{"compound": "AuFe₄Mo", "space_group": "F4̄3m, no. 216", "system": "+2% biaxial strain in the (001) plane", "method": "r²SCAN+SOC", "remark": "doubtful: the result may owe much to the strain of another method's geometry", "DOS near E_F (about ±0.2 eV) [states/eV per atom]": 0.663, "maximum site-projected spin moment [μB]": 2.371}
{"compound": "1T-PdSe2", "space_group": "P-3m1", "method": "optPBE-vdW", "compression modulus [GPa]": 54}
{"compound": "ordered Mg₀.₂₅Zn₀.₇₅Se₀.₂₅Te₀.₇₅", "space_group": "P3m1, no. 156", "system": "on the lattice of MgCd3SeTe3", "method": "AK13", "hole effective mass (harmonic mean over directions) [m₀]": 0.441}
{"compound": "ordered Cd₀.₅Hg₀.₅Se₀.₂₅Te₀.₇₅", "space_group": "R3̄m, no. 166", "method": "optB88-vdW", "remark": "doubtful: it includes the strain energy of another functional's geometry", "E_form [eV atom⁻¹]": -0.23}
{"compound": "Nb₂Ca₃O₈", "space_group": "R3̄m, no. 166", "method": "r2SCAN meta-GGA", "theoretical band gap [eV]": 4.82}
{"compound": "C₆H₁₀Cl₄N₄Sn", "space_group": "P1̄, no. 2", "system": "at 1 GPa", "method": "HSE06+D3", "theoretical smallest direct gap [eV]": 2.479}
{"compound": "CdCs₂ClI₃", "space_group": "Immm, no. 71", "method": "optB88-vdW", "theoretical smallest direct gap [eV]": 2.048}
{"compound": "CdHfF6", "space_group": "R-3", "method": "optB86b-vdW", "remark": "doubtful: it includes the strain energy of another functional's geometry", "E_form [eV atom⁻¹]": -3.29}
{"compound": "ordered Sn₀.₅Ge₀.₁Si₀.₄", "space_group": "Cm, no. 8", "method": "MACE-MPA-0 (machine-learned potential)", "compression modulus [GPa]": 60}
{"compound": "SnCuSr", "space_group": "P6₃/mmc, no. 194", "method": "HSEsol", "theoretical band gap [eV]": 0.00}
{"compound": "Co₃MoW₂", "space_group": "Pmm2, no. 25", "system": "+2.4% biaxial strain in the (010) plane, other dimensions held", "method": "HISS", "remark": "doubtful: the k-mesh, or the interpolation on it, may be too coarse", "DOS near E_F (about ±0.2 eV) [states/eV per atom]": 0.649}
{"compound": "AgRh₇", "space_group": "Fm3̄m, no. 225", "method": "DFT-LDA", "E_form [eV atom⁻¹]": 0.16}
{"compound": "TlPd₇", "space_group": "Fm3̄m, no. 225", "method": "GFN1-xTB (tight binding)", "frequency of the lowest Γ-point optical mode (negative values denote imaginary frequencies) [1/cm]": 65.83}
{"compound": "Ga₂Cu₆Ca", "space_group": "P4/mmm, no. 123", "method": "DFT (PBEsol)", "E_form [eV atom⁻¹]": -0.15}
{"compound": "CdO", "space_group": "Pm-3m", "system": "at 12 GPa", "method": "r²SCAN-L", "cell volume per atom [Å³ per atom]": 11.5, "lab value": "CdO (Fm-3m) at ambient pressure: volume = 12.95 Å³/atom (diffraction)"}
{"compound": "Zn₁₃Fe", "space_group": "C2/m, no. 12", "system": "+2.4% biaxial strain in the (001) plane, other dimensions held", "method": "PET-OMat-S (machine-learned potential)", "strain-induced change in total energy [meV/atom]": 8.981, "mean in-plane stress σ_∥ (positive = tensile) [GPa]": 3.812}
{"compound": "Cu₂NiTi", "space_group": "F4̄3m, no. 216", "method": "HSE06 hybrid DFT", "frequency of the lowest Γ-point optical mode (negative values denote imaginary frequencies) [1/cm]": 134.8}
{"compound": "CaSbO₃", "space_group": "R3̄, no. 148", "system": "+3% shear strain between [11-20] and [0001]", "method": "PBE0", "strong-absorption onset (α = 10 μm⁻¹) [eV]": 3.833, "reflectivity at 589 nm [%]": 13.82, "optical constant n at 589 nm": 2.183, "imaginary part of the refractive index at 589 nm": 0.000, "optical constant n at 193 nm": 2.423, "imaginary part of the refractive index at 193 nm": 0.627}
{"compound": "MgPbSe₂", "space_group": "Amm2, no. 38", "system": "on the lattice of PbCdSe2", "method": "HSE06 hybrid DFT", "theoretical band gap [eV]": 1.04}
{"compound": "Fe₃Ta₂Hf", "space_group": "P4/mmm, no. 123", "method": "r2SCAN meta-GGA", "DOS near E_F (about ±0.2 eV) [states/eV per atom]": 0.597, "spin polarization near the Fermi level [%]": 53.55, "G_Hill [GPa]": 86.11, "isotropic Young's modulus in the Voigt–Reuss–Hill (VRH) scheme [GPa]": 223.7, "elastic stiffness constant C11 [GPa]": 329.0, "elastic stiffness constant C12 [GPa]": 117.4}
{"compound": "ZnNbI₄", "space_group": "C2/m, no. 12", "method": "BEEF-vdW", "remark": "doubtful: it includes the strain energy of another functional's geometry", "E_form [eV atom⁻¹]": -0.47}
{"compound": "Hf₂CN₄", "space_group": "P3̄m1, no. 164", "system": "+2% biaxial strain in the (0001) plane", "method": "DFT (PBEsol)", "electron effective mass [m₀]": 1.06}
{"compound": "FeRuSrP₂", "space_group": "I4̄m2, no. 119", "method": "r2SCAN meta-GGA", "theoretical band gap [eV]": 0.00}
{"compound": "CsRbHg4As2", "space_group": "Pmm2", "method": "PBEsol0", "remark": "doubtful", "theoretical band gap [eV]": 0.20}